DFT results

crystal, space group, case, functional, V/N [Å³/atom], observed
trigonal Hg4Zn2S3Se3, "P3m1, #156", -1.5% equibiaxial strain in (0001), Stillinger-Weber (force field), 24.3, -
rhombohedral ordered AlP0.25As0.5Sb0.25, "R3m, #160", at 3 GPa, r²SCAN, 22.9, -
V2GaC, P63/mmc, -, r2SCAN+SOC, 11.8, -
rhombohedral ordered In0.2Al0.8P0.8Sb0.2, "R3m, #160", uniaxial [11-20] strain of +1.5%, r²SCAN, 23.3, -
tetragonal aluminum tantalate, "I41md, #109", -, SevenNet-0 (machine-learned potential), 10.6, AlTaO4 (C2/m): volume = 11.73 Å³/atom (diffraction)
rhombohedral Sr2AuN, "R-3m, #166", -, PET-OMat-S (machine-learned potential), 24.9, Sr2AuN (Cmcm): volume = 23.61 Å³/atom (diffraction)
SrZrAg2Zn2, P-3m1, -, LDA, 20.5, -
orthorhombic MgCd2SSe2, "Cmc21, #36", -, PET-OMat-S+D3(BJ) (machine-learned potential), 26.4, -
Hf3Sb, Pm-3n, -, r2SCAN+D3(BJ), 21.0, -
tetragonal HfTi2Hg3, "P4/mmm, #123", -, HSE06, 19.2, -
orthorhombic ordered Cd0.25Zn0.75Te0.5Se0.5, "Pmm2, #25", -, LDA, 25.7, -
cubic Ru3Si, "Fm-3m, #225", -, PET-OMat-S (machine-learned potential), 13.7, -